DFT results

r2SCAN+rVV10 predicts that Rb2Pb2Te3 (I213) has a net magnetic moment μ of 0.00 μB per atom.
r2SCAN+U predicts that scheelite-type GdVO4 has an E_f of -3.16 eV atom⁻¹.
r2SCAN+rVV10 predicts that Ba3Ho4O9 (R32, #155) has an incompressibility of 119 GPa.
r2SCAN+rVV10 gives a (-112) slab of ordered InTe0.5S2.5 (P1, #1) a surface energy per unit area of 0.34 J/m2.
r2SCAN+U+rVV10 gives Ni7TiO16 (P-3m1, #164) a net magnetic moment μ of 0.00 μB per atom.
DFT (r2SCAN) predicts that Nd2Mo3O12 (Pbcn, #60) (remark: 4f levels left out) has a calculated band gap of 4.42 eV.
r2SCAN+rVV10 predicts that Li2SrSiO4 (P3_121, #152) has a mean atomic volume of 11.2 Å³/atom.
r2SCAN+D4 predicts that Sb2S (P-3m1, #164) has a calculated band gap of 0.00 eV.
DFT (r2SCAN) gives a (10-11) slab of hcp Sc a vacuum work function of 3.33 eV. Experimentally, Sc (P63/mmc) has a work function of 3.5 eV.
DFT (r2SCAN) predicts that a (111) slab of Mn5Al8 (I-43m, #217) has a surface energy per unit area of 1.71 J/m2.
DFT (r2SCAN) gives Ti6Si2B (P-62m, #189) a density of 4.48 g/cc, a formation energy ΔE_cp relative to the most competing phases of -21 meV atom⁻¹, an energy of cohesion of 5.53 eV atom⁻¹ and a density of states at the Fermi level of 0.51 per eV per atom.
r2SCAN+rVV10 gives CdAu2SnSe4 (I-42m) a density of 7.19 g/cc, a formation energy ΔE_cp relative to the most competing phases of 142 meV atom⁻¹, an energy of cohesion of 3.13 eV atom⁻¹ and a density of states at the Fermi level of 0.02 per eV per atom.
r2SCAN+rVV10 predicts that a (111) slab of Tl2BiSbTe4 (P2/m, #10) has a surface energy per unit area of 0.31 J/m2.
DFT (r2SCAN) gives a (331) slab of Ni7Ge (Fm-3m, #225) a surface energy per unit area of 2.22 J/m2.
DFT-PBEsol predicts that Sr7Mg16RhP16 (Cm, #8) has a mean atomic volume of 22.5 Å³/atom.
r2SCAN+rVV10 gives CoAsS (Pmn2_1, #31) an E_f of -0.52 eV atom⁻¹.
DFT (r2SCAN) predicts that a (101) slab of ScOsB2 (Pnma, #62) has a surface energy per unit area of 2.35 J/m2.
DFT (r2SCAN) predicts that CaGaP (Pnma, #62) has an incompressibility of 58 GPa.
hybrid DFT (HSE06) predicts that CuPt-ordered GaAs0.5P0.5 has a net magnetic moment μ of 0.00 μB per atom.
hybrid DFT (HSE06) predicts that ScSbS3 (R-3m) has a calculated minimum direct band gap of 1.68 eV.
r2SCAN, against HSE06's band edges gives Ag incorporated on the Ca sublattice (Ag_Ca) in Ca2Ga2O5 (Ima2, #46) a defect donor level below the conduction band edge of 3.33 eV, an E_A − E_V of 1.34 eV and a depth ΔE of the deepest defect level from the closer of E_c and E_v of 1.34 eV.
DFT (r2SCAN) gives Tb4HgS2 (R-3m, #166) (remark: 4f moments left out; the magnetic order is undecided) a net magnetic moment μ of 0.09 μB per atom.
DFT (r2SCAN) gives a (010) slab of Sc2GaP (Cmcm, #63) a vacuum work function of 3.94 eV.
DFT (r2SCAN) predicts that GaZr3S3 (P21/m) has a rigidity modulus of 48 GPa and an elastic modulus (E) of 120 GPa.
r2SCAN+rVV10 gives SrCu2Al3 (Cmcm, #63) an incompressibility of 79 GPa.
a fit to the RPA's screening (on r2SCAN's bands) gives LaSbO4 (P2_1/c, #14) a screening wavenumber of 1.40 Å⁻¹.
DFT (r2SCAN) gives CrVS3 (P2_1/m, #11) a mean atomic volume of 17.4 Å³/atom.
DFT (r2SCAN) gives UZr3N4 (P2/c, #13) a mean atomic volume of 12.7 Å³/atom.
DFT (r2SCAN) predicts that Mg2GaSbN4 (Pmn2_1, #31) has a density of 4.79 g/cc, a formation energy ΔE_cp relative to the most competing phases of 0 meV atom⁻¹ and an energy of cohesion of 4.06 eV atom⁻¹.
DFT (r2SCAN) gives the (112) surface of Ni2TiO4 (P4122) a surface energy per unit area of 1.42 J/m2.
G0W0 from r2SCAN gives ordered In1.5Al0.5O3 (Ia-3, #206) a calculated G0W0 band gap of 3.57 eV.
r2SCAN+rVV10 predicts that a neutral Te-site vacancy (V_Te) in ordered GeTe0.5Se0.5 (Pm, #6) has a change in total cell magnetization due to one vacancy of 0.00 μ_B.